First-principles data

Hf5Fe [C2/m] (+1% uniaxial strain along [001]) was studied in DFT (r2SCAN), where its volume per atom equals 20.0 Å^3/atom.

Ni3Ag2In [C2] (at 20 GPa) was studied in DFT-LDA, where its volume per atom equals 12.4 Å^3/atom.

Within hybrid DFT (HSE06), Mg5SnS4Te2 [P3m1, no. 156] is found to have a volume per atom of 27.8 Å^3/atom.

C8H6BrN3O2 [P-1, no. 2] (+2.4% biaxial strain parallel to (001)) was studied in r²SCAN+rVV10, where its volume per atom equals 10.8 Å^3/atom. Experimentally, unstrained C8H6BrN3O2 (P-1) has a volume of 11.27 Å³/atom (298 K, diffraction).

Within rev-vdW-DF2, ordered GeSe0.25S0.75 [P1, no. 1] is found to have a volume per atom of 24.1 Å^3/atom.

Within r²SCAN+rVV10, AlBN2 [Pmm2, no. 25] (at p = 4 GPa) is found to have a volume per atom of 9.9 Å^3/atom.

Within DFT (PBEsol), uranium trisilicide [Pm-3m, no. 221] (+1% biaxial strain parallel to (001)) is found to have a volume per atom of 16.0 Å^3/atom. In experiments on unstrained USi3 (Pm-3m), the volume is 16.44 Å³/atom (diffraction).

Within EAM (force field), Mo4W5 [C2/m] (-3% biaxial strain in the (001) plane) is found to have a volume per atom of 15.3 Å^3/atom.

Rb2LiGaF6 [Fm-3m, no. 225] was studied in DFT (PBEsol), where its volume per atom equals 13.5 Å^3/atom. In experiments on Rb2LiGaF6 (R-3m), the volume is 14.17 Å³/atom (diffraction).

Within DFT (PBEsol), Os3Ge [P63/mmc] is found to have a volume per atom of 14.1 Å^3/atom.

AgCu8 [P-31m] was studied in DFT (r2SCAN), where its volume per atom equals 12.2 Å^3/atom.

Within DFT (PBEsol), Ge2Nb2O7 [C2/m, no. 12] is found to have a volume per atom of 15.3 Å^3/atom.

gallium oxybromide [Pmmn, no. 59] was studied in rVV10, where its volume per atom equals 18.3 Å^3/atom.

TlSe-type InGaSe2 [I4/mcm] (at 2 GPa) was studied in hybrid DFT (HSE06), where its volume per atom equals 24.6 Å^3/atom.

Within mBEEF, MgHg2SSe2 [Cmc21, no. 36] is found to have a volume per atom of 27.1 Å^3/atom.

Lu2SSe2 [C2/m] (Immm order) was studied in DFT (PBEsol) (remark: doubtful: it relaxed to a cell whose proportions differ from the given one's by over 8%), where its volume per atom equals 25.0 Å^3/atom.

Within DFT (PBEsol), Co2PdPtMn8 [C2/m, no. 12] (remark: doubtful) is found to have a volume per atom of 11.6 Å^3/atom.

CsNaTlBi [R3m] was studied in DFT (PBEsol), where its volume per atom equals 40.5 Å^3/atom.

Within TM, BaAu2AlSn [P4/nmm, no. 129] (at p = 1 GPa) is found to have a volume per atom of 23.4 Å^3/atom.

Within r²SCAN+rVV10, Nb6Ni7 mu phase is found to have a volume per atom of 13.6 Å^3/atom.

Within DFT (PBEsol), SrZrN2 [I-42d, no. 122] (at p = 4.5 GPa) is found to have a volume per atom of 16.3 Å^3/atom.

Within DFT-LDA, Co2Ag3Al3 [P4/mmm, no. 123] (at p = 5 GPa) is found to have a volume per atom of 13.1 Å^3/atom.

BaSrCl4 [P4/mmm] (+0.8% biaxial strain in the (110) plane) was studied in DFT (r2SCAN), where its volume per atom equals 31.0 Å^3/atom.

Within hybrid DFT (HSE06), Fe3Al4 [I4/mmm, no. 139] is found to have a volume per atom of 13.6 Å^3/atom.

Within DFT (r2SCAN), PtIn3 [I4/mmm, no. 139] is found to have a volume per atom of 20.9 Å^3/atom.

Within PET-OMat-S (machine-learned potential), Ba2SrCu3As3 [R32, no. 155] (ordered, space group R32, 58% unlike pairs) is found to have a volume per atom of 24.8 Å^3/atom.

Pd2Au8InSn [P-1, no. 2] was studied in DFT (PBEsol), where its volume per atom equals 17.2 Å^3/atom.

Ta8Si [I4/mmm] was studied in DFT (r2SCAN), where its volume per atom equals 17.5 Å^3/atom.

Within rev-vdW-DF2, arsenic monoselenide [P21/c, no. 14] is found to have a volume per atom of 26.0 Å^3/atom. Experiment gives AsSe (P21/c) a volume of 26.61 Å³/atom (diffraction).

LiNbSe3 [R-3, no. 148] was studied in hybrid DFT (HSE06), where its volume per atom equals 22.6 Å^3/atom.

Within MS-B86bl, TiVSi [P4/nmm, no. 129] is found to have a volume per atom of 14.5 Å^3/atom.

Within DFT (PBEsol), AgFe2GaTe4 [Fmm2] (remark: not the ground state) is found to have a volume per atom of 27.6 Å^3/atom.